We ran DFT (PBEsol) on Ga₅Al₃N₅As₃ (space group Pm, No. 6) and found that its volume per atom is 15.1 Å^3/atom.
Measurements on C24H16S2 (P21/c) at ambient pressure find a volume of 10.14 Å³/atom (293 K, diffraction). We ran HSE06+D3 on C₂₄H₁₆S₂ (space group P2₁/c, No. 14) (at 1.5 GPa) and found that its volume per atom is 9.0 Å^3/atom.
Measurements on SO2 (Aea2) at ambient pressure find a volume of 18.45 Å³/atom (143 K, diffraction). We ran rev-vdW-DF2 on sulfur dioxide (space group Aea2, No. 41) (at 1 GPa) and found that its volume per atom is 16.0 Å^3/atom.
Experiment gives UAu2 (P6/mmm) a volume of 20.31 Å³/atom (diffraction). When UAu₂ (space group P6/mmm, No. 191) is calculated with BEEF-vdW (remark: not the ground state; doubtful), the volume per atom is 21.7 Å^3/atom.
When CaAg₂O₄ (space group I4₁/a, No. 88) is calculated with r2SCAN meta-GGA, the volume per atom is 12.7 Å^3/atom.
We ran DFT (PBEsol) on WIrCo2 (space group Cmcm) and found that its volume per atom is 12.3 Å^3/atom.
When KBa₂O₆I (space group Fm3̄m, No. 225) is calculated with SevenNet-l3i5 (machine-learned potential), the volume per atom is 16.8 Å^3/atom.
When KZnCoH6 (space group P312) is calculated with SevenNet-0+D3(BJ) (machine-learned potential) (remark: doubtful), the volume per atom is 9.8 Å^3/atom.
We ran r2SCAN meta-GGA on Sc₂Ti₆N (space group Fm3̄m, No. 225) (-1.5% uniaxial strain along [001]) and found that its volume per atom is 16.8 Å^3/atom.
We ran CHGNet 0.3.0 (machine-learned potential) on Rh₃NiAl₆ (space group Amm2, No. 38) (at 12 GPa) and found that its volume per atom is 12.8 Å^3/atom.
When NiGaO3 (space group P63/mmc) is calculated with DFT (PBEsol), the volume per atom is 9.9 Å^3/atom.
When ordered Cd₀.₈Zn₀.₂Se (space group I4̄, No. 82) (-2.4% biaxial strain in the (001) plane) is calculated with DFT (PBEsol), the volume per atom is 26.5 Å^3/atom.
When Fe₃CoPdMn (space group P3m1, No. 156) (at 10 GPa) is calculated with DFT (PBEsol), the volume per atom is 11.2 Å^3/atom.
We ran SevenNet-l3i5 (machine-learned potential) on Ni₂SnBi (space group P3m1, No. 156) and found that its volume per atom is 18.6 Å^3/atom.
We ran LAK on ordered Zr₀.₅Ti₀.₅Pd (space group P4/mmm, No. 123) and found that its volume per atom is 17.9 Å^3/atom.
We ran HSE06 hybrid DFT on MgYRh₂Si₂ (space group P3̄m1, No. 164) and found that its volume per atom is 16.7 Å^3/atom.
We ran DFT (PBEsol) on In₂Ga₂Bi₂AsSb (space group C2, No. 5) and found that its volume per atom is 31.3 Å^3/atom.
When Ba₂SrZr₂PbO₉ (space group P3̄m1, No. 164) is calculated with r2SCAN meta-GGA, the volume per atom is 15.0 Å^3/atom.
We ran r2SCAN meta-GGA on TiCuAg (space group P6/mmm, No. 191) and found that its volume per atom is 15.1 Å^3/atom.
We ran PET-OMat-S (machine-learned potential) on Ba₂MgHgO₄ (space group P2/m, No. 10) and found that its volume per atom is 24.2 Å^3/atom.
We ran r2SCAN meta-GGA on Eu₂Co₃RuSi₄ (space group C222, No. 21) (+1% uniaxial strain along [010]) and found that its volume per atom is 15.9 Å^3/atom.
We ran DFT (PBEsol) on AgHg₂InSe₂S₂ (space group P1, No. 1) and found that its volume per atom is 26.3 Å^3/atom.
We ran DFT (PBEsol) on Mo₅RhPt₂ (space group P3m1, No. 156) and found that its volume per atom is 15.1 Å^3/atom.
When ZrV2C (space group Cmcm) is calculated with PET-OMat-S (machine-learned potential), the volume per atom is 12.9 Å^3/atom.
When Pd₂Pt₂Cu (space group Cmcm, No. 63) is calculated with EAM (force field), the volume per atom is 14.0 Å^3/atom.
When HfAgF₆ (space group Fm3̄m, No. 225) is calculated with PET-MAD-S 1.6 (machine-learned potential), the volume per atom is 18.5 Å^3/atom.
When Co3CuSe4S4 (space group C2/m) is calculated with rVV10, the volume per atom is 17.6 Å^3/atom.
When kesterite Cu2ZnGeS4 (space group I-4) is calculated with HSE12s, the volume per atom is 19.0 Å^3/atom.
We ran rVV10 on C₄Cl₃CoO₄Si (space group R3, No. 146) and found that its volume per atom is 18.7 Å^3/atom.
Experiment gives C18H10Cl2O2S2 (P-1) at ambient pressure a volume of 11.20 Å³/atom (130 K, diffraction). We ran r²SCAN+D4 on C₁₈H₁₀Cl₂O₂S₂ (space group P1̄, No. 2) (at 8 GPa) and found that its volume per atom is 8.7 Å^3/atom.
We ran PET-OMat-S (machine-learned potential) on plutonium trifluoride (space group P6₃/mmc, No. 194) (+2.4% uniaxial strain along [11-20]) and found that its volume per atom is 13.6 Å^3/atom.
We ran rVV10 on 1T-vanadium diselenide (at 1 GPa) and found that its volume per atom is 20.3 Å^3/atom.